Calculations on NaLiSrBr4 in Cm (P = 1 GPa) with PET-OMAD-S (machine-learned potential) yield an atomic volume of 28.3 Å3/atom.
With PBEsol, we obtain for ordered Ga0.5Al0.5As0.25Sb0.75 in R3m an atomic volume of 27.4 Å3/atom.
With HSE06, we obtain for SrPt3Sn2 in P6/mmm an atomic volume of 21.2 Å3/atom.
Calculations on Ba2IrNiO6 in Fm-3m with r2SCAN yield an atomic volume of 13.0 Å3/atom.
Experiment gives unstrained Cu (Fm-3m) a volume of 11.81 Å³/atom (diffraction). With AM05, we obtain for Cu in Fm-3m (+1% uniaxial strain along [001]) an atomic volume of 11.3 Å3/atom.
Experiment gives Y6WO12 (R-3) a volume of 13.45 Å³/atom (diffraction). Calculations on Y6WO12 in R-3 with PBEsol yield an atomic volume of 13.3 Å3/atom.
Calculations on TiBiS2 in P-6m2 with rSCAN yield an atomic volume of 21.9 Å3/atom.
Calculations on Hf4InSnN2 in P-6m2 with PBEsol yield an atomic volume of 16.3 Å3/atom.
Calculations on GeSiC in P3m1 (uniaxial strain ε = -3% along [0001]) with r2SCAN yield an atomic volume of 13.9 Å3/atom.
When SiS2 (I-42d) is measured, the volume is 21.34 Å³/atom (diffraction). Calculations on CdI2-type SiS2 in P-3m1 with BEEF-vdW yield an atomic volume of 19.6 Å3/atom.
Experimentally, ZnO (P63mc) has a volume of 11.80 Å³/atom (diffraction). Calculations on ZnO in P3m1 with r2SCAN+SOC yield an atomic volume of 11.8 Å3/atom.
With HSE12, we obtain for PdNiCuSi in I-4m2 an atomic volume of 12.0 Å3/atom.
Calculations on L10 MnAl with MACE-MPA-0 (machine-learned potential) (remark: doubtful: it relaxed to a cell whose proportions differ from the given one's by over 8%) yield an atomic volume of 13.3 Å3/atom.
Calculations on LaPd2Al in R-3m with r2SCAN yield an atomic volume of 20.9 Å3/atom.
Calculations on zinc blende BeSe in F-43m with AFQMC yield an atomic volume of 16.9 Å3/atom.
With MS0, we obtain for Li4CuNI2 in Immm an atomic volume of 19.6 Å3/atom.
With r2SCAN, we obtain for TiV2MoO6 in R3 ((11-20) biaxial strain, ε = +1.2%) (remark: doubtful) an atomic volume of 10.5 Å3/atom.
With rVV10, we obtain for TaWSe3Te in P3m1 (+1.5% biaxial strain in the (0001) plane) an atomic volume of 24.0 Å3/atom.
Calculations on BaCaNi2Si2 in P4mm with rev-vdW-DF2 yield an atomic volume of 22.1 Å3/atom.
With PBEsol, we obtain for CdIn2Te2Se2 in C2 an atomic volume of 31.5 Å3/atom.
With Stillinger-Weber (force field), we obtain for ZnHgSe2 in P3m1 an atomic volume of 25.3 Å3/atom.
With r2SCAN, we obtain for La2NiIr in Cm an atomic volume of 28.0 Å3/atom.
With PBEsol, we obtain for Hf2TiRh3 in P4/mmm an atomic volume of 16.0 Å3/atom.
With optB88-vdW, we obtain for Al3Ga2PAs4 in Imm2 (at 1 GPa) an atomic volume of 22.6 Å3/atom.